Calculated properties

Q: What does PBEsol give for a nanosheet of CuO2Sn?
A: The lattice constant a is 3.782 Å, the mean distance to the nearest neighbour is 1.999 Å, the height between the outermost atoms is 1.523 Å, the shortest distance from O to its first shell of neighbours is 1.920 Å and the longest distance from O to its first shell of neighbours is 1.920 Å.

Q: What does PBEsol give for Nb2NiPtSi2 (R-3m) (cell parameters taken from Nb2CoNiSi2)?
A: The density of states within about 0.2 eV of the Fermi level is 0.684 states/eV per atom.

Q: What does Stillinger-Weber (force field) give for ordered Cd0.25Zn0.75S0.25Te0.75 (Pm) (remark: without LO-TO splitting)?
A: The highest zone-center phonon is 414 cm-1.

Q: What does r2SCAN give for Co2Mn (P-3m1)?
A: The volume is 10.1 Å³/atom.

Task: estimate the PBE result for Pb2RuNbO6 (P4/mmm) (+2% biaxial strain in the (001) plane).
Answer: lattice constant a 4.134 Å, lattice constant c 7.927 Å, density 8.634 g/cm³, mean distance to the nearest neighbour 2.158 Å, shortest distance from O to its first shell of neighbours 1.948 Å and longest distance from O to its first shell of neighbours 2.067 Å

Task: estimate the PBE result for Hf2Ti2VSi3 (Pm) (-0.75% biaxial strain in the (010) plane).
Answer: longest distance from Hf to its first shell of neighbours 2.884 Å and strain normal to the (010) plane 0.813 %

Q: What does LDA give for layered lithium titanium disulfide (P-3m1)?
A: The density is 3.329 g/cm³, the mean distance to the nearest neighbour is 2.444 Å, the lattice constant a is 3.354 Å, the lattice constant c is 6.091 Å and the mean distance from the Ti site to its 6 nearest neighbours is 2.425 Å.
As measured, LiTiS2 (P-3m1) has a = 3.455, c = 6.195 Å.

Task: estimate the PBEsol result for BrI2PbRb (Pmmm) (remark: doubtful).
Answer: electron effective mass 0.48 m_e

Task: estimate the PBEsol result for TiBiFe2O6 (R3).
Answer: lattice constant a 5.280 Å, lattice constant c 14.08 Å, density 6.807 g/cm³ and mean distance to the nearest neighbour 1.991 Å

Q: What does rev-vdW-DF2 give for C4Ge2Nb3Sn3 (P3m1)?
A: The formation energy is 0.49 eV/atom.

Q: What does r2SCAN give for FeB4 (Pnnm) (at 10 GPa)?
A: The volume is 6.9 Å³/atom.
In the lab, FeB4 (Pnnm) at ambient pressure shows a volume of 7.28 Å³/atom (diffraction).

Task: estimate the r2SCAN result for monteponite (cadmium monoxide).
Answer: volume 13.2 Å³/atom
As measured, it has a volume of 12.94 Å³/atom (diffraction).

Task: estimate the MACE-MPA-0 (machine-learned potential) result for Co2Fe3Rh (Pmma) (remark: without LO-TO splitting).
Answer: highest zone-center phonon 281 cm-1

Q: What does r²SCAN+rVV10 give for F2INTi2 (Pmmm)?
A: The density of states within about 0.2 eV of the Fermi level is 0.347 states/eV per atom.

Q: What does PBE give for As3GaIn2 (I-4m2) (-1.6% biaxial strain parallel to (001))?
A: The lowest optical phonon at the zone centre (negative if imaginary) is 48.30 cm⁻¹.

Task: estimate the GFN1-xTB (tight binding) result for AsIn6P5 (C222) (+3% biaxial strain parallel to (001)).
Answer: energy relative to the unstrained cell 10.33 meV/atom and mean in-plane stress, positive in tension 2.054 GPa